{"compound": "β-tantalum hemihydride", "space_group": "C222", "method": "SOGGA", "V/N [Å³ per atom]": 12.6}
{"compound": "Ga2AgCuSe2Te2", "space_group": "P1", "method": "PET-OMat-S (machine-learned potential)", "V/N [Å³ per atom]": 26.9}
{"compound": "3R-tungsten(IV) sulfide", "space_group": "R3m", "system": "uniaxial strain ∥ [11-20]: -0.5%", "method": "GFN1-xTB (tight binding)", "remark": "doubtful: it relaxed to a cell whose proportions differ from the given one's by over 8%", "V/N [Å³ per atom]": 16.9, "expt.": "unstrained WS2 (R3m): volume 17.74 Å³/atom (diffraction)"}
{"compound": "AZTS (Ag2ZnSnS4)", "space_group": "I-4", "method": "HSE06", "V/N [Å³ per atom]": 23.3}